1. orthorhombic Li3Ga7N8 (Pmc21, No. 26): r2SCAN modulus of rigidity 93 GPa, elastic modulus 225 GPa
2. rhombohedral Sm6ReO12(0001) slab (R-3, No. 148): r2SCAN surface energy σ 0.85 J m-2
3. monoclinic Li2GaBS4 (Pc, No. 7): a calculation of effective masses (r2SCAN on HSE06's structure, without spin-orbit coupling) electron density-of-states effective mass 0.77 m_0, valence-band DOS effective mass 1.95 m_0, direction-averaged hole mass 1.48 m_0, minimum CB to CB+1 separation ΔE_min around the CBM 0.22 eV, effective electron mass m_n* in the direction of lowest mass 0.58 m_0, m*_e along the heaviest axis 0.99 m_0
4. tetragonal Tl2Cd5Te8(100) slab (I-4m2, No. 119): r2SCAN+rVV10 surface energy σ 0.35 J m-2
5. ScZrInB3 (P-3m1): r2SCAN cell volume per atom 13.4 Å³/atom
6. tetragonal TaNi2Ru(111) slab (P4/mmm, No. 123), non-spin-polarized: PBEsol workfunction 5.00 eV
7. trigonal Pt7IrO15F (P31, No. 144): B3LYP mass per unit volume 12.28 g/cc, energy relative to the most stable decomposition products 127 meV per atom
8. V2O3 (C2/c): HSE06 cell volume per atom 10.1 Å³/atom; vs measured: volume = 10.01 Å³/atom (diffraction)
9. NaSc2Te4 (R-3m), (0001) surface: r2SCAN+rVV10 workfunction 6.21 eV
10. tetragonal Ti4GaGe3Sb3Te (P4/nmm, No. 129): r2SCAN formation energy per atom -0.46 eV per atom
11. trigonal Li2HgSn2F12 (P312, No. 149), Mg-on-Li substitution: a hydrogen-like model (on r2SCAN+rVV10's band mass) (remark: a hydrogen-like estimate) deepest defect level from the nearest band edge (HSE06) 0.18 eV, dopant donor level below the CBM (HSE06) 0.18 eV
12. B4 MgSe(10-10) slab: r2SCAN VBM depth below vacuum 6.42 eV
13. trigonal CsAlWSi2N5 (P3m1, No. 156): r2SCAN+rVV10 cell volume per atom 20.7 Å³/atom
14. tetragonal Sm2ScSi2 (P4/mbm, No. 127): r2SCAN (remark: 4f moments left out) maximum local moment m_max 0.17 μ_B, magnetization 0.06 T, Fermi-level spin polarization magnitude 11 %, lowest energy among non-FM spin configurations, referenced to FM 12 meV per magnetic atom
15. monoclinic Rb2HfF6 (C2/m, No. 12): r2SCAN mass per unit volume 4.38 g/cc, atomization energy per atom 5.13 eV per atom
16. cubic Ga7As5Se3 (P213, No. 198): r2SCAN+rVV10 cell volume per atom 23.2 Å³/atom